DFT results

Within PBEsol, monoclinic Pb₃ZrSn₂O₉ (space group Cm) (remark: doubtful) is found to have a hole mass (harmonic mean over directions) of 0.964 m_e. tetragonal CaBaSn₂O₆ (space group P4/mmm) was studied in r2SCAN, where its mean electron effective mass equals 0.20 electron masses. tetragonal CdZn₂Te₃ (space group I4̄m2) was studied in LDA (remark: without LO-TO splitting), where its highest zone-center phonon frequency equals 203 cm⁻¹. monoclinic Ge₃Si₇ (space group Cm) (-0.8% uniaxial strain along [010]) was studied in SevenNet-l3i5 (machine-learned potential), where its energy relative to the unstrained cell equals 0.507 meV/atom and its uniaxial stress, positive in tension equals -0.941 GPa. Within PBE, a free-standing 2D crystal of niobium diselenide (+1% uniaxial strain in its plane, at right angles to a shortest lattice vector) (remark: without LO-TO splitting) is found to have a highest zone-center phonon frequency of 283 cm⁻¹. Within revPBE, BaPb2Ti3O9 (space group Cmmm) (remark: doubtful) is found to have a mean electron effective mass of 0.67 electron masses. Within SevenNet-0 (machine-learned potential), Mg4Ta2Se9 (space group P-3c1) is found to have a formation energy of -0.91 eV per atom. tetragonal In₂AsP (space group P4̄m2) (+2% uniaxial strain along [001], other dimensions held) was studied in PBE, where its mean distance to the nearest neighbour equals 2.633 Å, its shortest distance from P to its first shell of neighbours equals 2.618 Å and its longest distance from P to its first shell of neighbours equals 2.618 Å. Within PBE, tetragonal MnFeNi₆ (space group P4/mmm) (+2.4% biaxial strain in the (110) plane) is found to have a strain normal to the (110) plane of -1.300 %. monoclinic BaMn₃Fe₄O₁₂ (space group C2/m) was studied in PBE+U, where its formation energy equals -1.91 eV per atom. Within MACE-MPA-0 (machine-learned potential), cubic PtSnSe (space group P2₁3) is found to have a formation energy of -0.54 eV per atom. rhombohedral Ta₂WCo₉ (space group R3m) (+1.5% uniaxial strain along [11-20]) was studied in EAM (force field), where its volume equals 12.2 Å³ per atom. A free-standing 2D crystal of RuNbS₄ was studied in PBE, where its work function equals 5.01 eV. Within r2SCAN+D3(BJ)-ATM, Ruddlesden-Popper Ba₃Zr₂S₇ (space group I4/mmm) (-1.6% biaxial strain in the (001) plane) is found to have a volume of 26.0 Å³ per atom. In the lab, unstrained Ba3Zr2S7 (I4/mmm) shows a volume of 26.55 Å³/atom (295 K, diffraction). InAl2Sb3 (space group P3m1) was studied in r2SCAN (remark: doubtful), where its mean electron effective mass equals 0.08 electron masses. Within SCAN, tetragonal IrMn (space group P4/mmm) is found to have a density of states within about 0.4 eV of the Fermi level of 0.976 states/eV per atom and a largest spin moment on one atom of 2.979 μB. Within HSE06, orthorhombic InAlPAs (space group Pmm2) is found to have a calculated smallest direct gap of 1.582 eV. rhombohedral ScGaAl₂O₆ (space group R3) was studied in PBE, where its calculated smallest direct gap equals 4.197 eV. tetragonal BaCuRuAs₂ (space group I4̄m2) was studied in r2SCAN, where its lattice constant a equals 4.097 Å, its lattice constant c equals 12.73 Å, its density equals 7.023 g/cm³, its mean distance to the nearest neighbour equals 2.635 Å, its shortest distance from Ru to its first shell of neighbours equals 2.431 Å and its longest distance from Ru to its first shell of neighbours equals 2.431 Å. Within r2SCAN, orthorhombic TiVO₄ (space group Imm2) is found to have a net magnetic moment of 0.17 μB per atom. Al2PdAu (space group Fm-3m) was studied in PET-OMat-S (machine-learned potential) (remark: without LO-TO splitting), where its highest zone-center phonon frequency equals 235 cm⁻¹. Pb3HfTi2O9 (space group Cmmm) was studied in PBEsol, where its volume equals 12.7 Å³ per atom. Within r2SCAN, cubic FeCr₂Te₄ (space group Fd3̄m) is found to have a density of states within about 0.4 eV of the Fermi level of 0.455 states/eV per atom, a spin polarisation near the Fermi level of 68.36 % and a largest spin moment on one atom of 3.287 μB. Within MACE-MPA-0 (machine-learned potential), tetragonal Sn₂BiTaO₆ (space group P4/mmm) is found to have a lowest optical phonon at the zone centre (negative if imaginary) of -247.1 cm⁻¹. TeSe2 (space group P43212) (+2% biaxial strain in the (110) plane) was studied in AM05, where its hole mass (harmonic mean over directions) equals 0.499 m_e. Within PBEsol, monoclinic ScBN₂ (space group Cm) (+2.4% biaxial strain in the (100) plane) is found to have a calculated smallest direct gap of 0.693 eV. monoclinic CdZn₅O₆ (space group Cm) (+0.8% biaxial strain in the (100) plane) was studied in PBE, where its lattice constant a equals 17.30 Å, its lattice constant b equals 3.350 Å, its lattice constant c equals 5.420 Å, its density equals 5.660 g/cm³, its mean distance to the nearest neighbour equals 2.014 Å and its shortest distance from Cd to its first shell of neighbours equals 2.176 Å. Within EAM (force field), rhombohedral PtAgCu₃ (space group R3m) (+2.4% biaxial strain in the (11-20) plane) is found to have a volume of 13.9 Å³ per atom. Within PBEsol+SOC, CsCl-type thorium monoantimonide (remark: without LO-TO splitting) is found to have a highest zone-center phonon frequency of 122 cm⁻¹. Within PBE, WSn2 (space group P6222) is found to have a volume of 19.9 Å³ per atom. Na2H4NiSe2O10 (space group P-1) (-2% biaxial strain in the (100) plane) was studied in PBE, where its largest spin moment on one atom equals 1.602 μB, its energy relative to the unstrained cell equals 2.664 meV/atom and its mean in-plane stress, positive in tension equals -1.656 GPa. monoclinic CoNi₃Ge₂Si₂ (space group Pm) was studied in AM05, where its density of states within about 0.2 eV of the Fermi level equals 0.283 states/eV per atom.